Simulation summary

Compound, Space group, System, Method, Remark, Result, measured
Al4Bi2O9, No. 55, "zinc incorporated on the bismuth sublattice (Zn_Bi), 1 out of 4", SOGGA, doubtful: it includes the strain energy of another functional's geometry, substitution energy 2.16 eV, -
MoPt3, No. 47, "nickel incorporated on the platinum sublattice (Ni_Pt) (next to 4 Mo and 8 Pt), 8.33% Ni-doped", DFT-r2SCAN, -, lattice constant a 2.758 Å; lattice constant b 3.946 Å; lattice constant c 5.493 Å; mean distance from the doped site to its 12 nearest neighbours 2.725 Å; change in volume per atom -1.555 %, -
AgGe2La2Pd(11-20) surface, No. 187, t_film = 4.4 Å, DFT-r2SCAN, -, surface energy 1.15 J/m², -
O3SnZn, No. 160, "freestanding sheet, 2 layers thick", optPBE-vdW, -, cleavage energy 0.46 J/m², -
MgPd4Sn2Y(11-20) surface, No. 166, t_film = 6.9 Å, DFT-PBEsol, -, work function 4.09 eV, -
Hf2S, No. 194, "tellurium incorporated on the sulfur sublattice (Te_S), 1 out of 8", DFT-r2SCAN, -, density of states within about 0.4 eV of the Fermi level 0.428 states/eV per atom, -
C14 Laves phase Ag2K, -, "hafnium incorporated on the potassium sublattice (Hf_K), 1 out of 12", DFT-r2SCAN, -, density of states within about 0.4 eV of the Fermi level 0.369 states/eV per atom, -
RhPtNiAl3, P4mm, "neutral Al-on-Pt antisite, 24-atom cell, from the pure elements", DFT (LDA), doubtful: it includes the strain energy of another functional's geometry, defect formation energy 1.93 eV, -
Cl5Fr2MoO, No. 107, "neutral interstitial molybdenum (Mo_i), calculated in a cell of 36 atoms", DFT-r2SCAN, doubtful, largest spin moment on one atom 2.035 μB, -
BaHf4S8, No. 166, "oxygen incorporated on the sulfur sublattice (O_S) (site 2 of 2), 1 out of 16", DFT-r2SCAN, -, lattice constant a 7.152 Å; lattice constant c 22.38 Å; mean distance from the doped site to its 3 nearest neighbours 2.176 Å; change in volume per atom -4.382 %, -
AuCu4Mg2Zn2, No. 44, -, DFT-r2SCAN, -, mean distance from Mg to its 12 nearest neighbours 2.743 Å, -
B2Fe5(100) surface, No. 65, t_film = 7.2 Å, AM05, -, net moment 1.58 μB per atom, -
Pd8CuIn2, C2/m, "(100) surface, 6.7 Å film", r2SCAN+SOC, doubtful: it includes the strain energy of another functional's geometry, surface energy 1.45 J/m², -
Ga3In12N13Si2, No. 5, well-separated dopants, r2SCAN+D4, -, net spin moment of the cell 2 μB; largest spin moment on one atom 0.246 μB; interaction energy of the pair (negative for attraction) -0.603 eV, -
Sc3Pt2Au, P4/mmm, "neutral Sc-on-Pt antisite, 24-atom cell", DFT-r2SCAN, "doubtful: the average over energy may be far from the value at the Fermi level itself, and can even change the other way", density of states within about 0.4 eV of the Fermi level 0.650 states/eV per atom, -
GePd2Si3Ti4, No. 38, -, DFT-r2SCAN, -, bulk modulus 163 GPa, -
Ag5Cu4(101) surface, No. 139, t_film = 11.3 Å, DFT-r2SCAN, -, mean distance to the nearest neighbour 2.612 Å; distance between the film's outermost nuclei 11.06 Å; shortest distance between two atoms 2.392 Å, -
Co2EuSi2, No. 139, -, HSE12, -, calculated band gap 0.00 eV, "band gap = 0 eV (a metal, no gap)"
Cu3S4Sb, No. 215, "germanium incorporated on the antimony sublattice (Ge_Sb), 1 out of 4", DFT-r2SCAN, -, lattice constant a 5.340 Å; mean distance from the doped site to its 4 nearest neighbours 2.272 Å; change in volume per atom -1.826 %, -
BiPd4Se, No. 12, "silver incorporated on the palladium sublattice (Ag_Pd) (next to 1 Bi, 7 Pd and 3 Se), 1 out of 16", DFT-PBEsol, -, substitution energy 0.47 eV, -
C3NbTa2W, No. 160, "neutral antisite tantalum on the tungsten sublattice (Ta_W), calculated in a cell of 28 atoms", vdW-DF-C09, -, density of states within about 0.4 eV of the Fermi level 0.371 states/eV per atom, -
PtSn6Sr2, No. 164, -, DFT-PBEsol, -, density of states within about 0.2 eV of the Fermi level 0.465 states/eV per atom, -
AgGdMg(10-10) surface, No. 189, t_film = 6.6 Å, DFT-HSE06, not the ground state; doubtful: the result may have an error that comes from the set-up or the analysis, largest spin moment on one atom 7.551 μB, -
STi, No. 194, -, BEEF-vdW, -, density of states within about 0.4 eV of the Fermi level 0.650 states/eV per atom, -
CaPd12Sn3, P4/mmm, "Ga substituting for Sn (site 2 of 2), 1 in 6", DFT-HSE06, -, density of states within about 0.4 eV of the Fermi level 0.342 states/eV per atom, -
Cu4P2Sc, No. 136, -, GAM, -, density of states within about 0.4 eV of the Fermi level 0.270 states/eV per atom, -
BiMgO3, No. 148, -, DFT-PBEsol, -, elastic Debye temperature 430.5 K, -
Rh3Y7, No. 186, "lutetium incorporated on the yttrium sublattice (Lu_Y) (site 1 of 3), 1 out of 28", HISS, -, density of states within about 0.4 eV of the Fermi level 0.814 states/eV per atom, -
ZrSnS4, Imma, "(110) surface, 5.1 Å film", DFT (LDA), -, ionization potential 6.20 eV, -
Y2RhSn, P21/m, "(100) surface, 11.6 Å film", r2SCAN+D3(BJ), -, density of states within about 0.2 eV of the Fermi level 0.678 states/eV per atom, -
WMoSSe3, P21/m, "sheet, 2 layers", HISS, doubtful, mean electron mass 0.78 electron masses, -
Ga3Pt4SnSr2, No. 115, "lead incorporated on the tin sublattice (Pb_Sn), 1 out of 4", DFT-PBEsol, -, density of states within about 0.4 eV of the Fermi level 0.494 states/eV per atom, -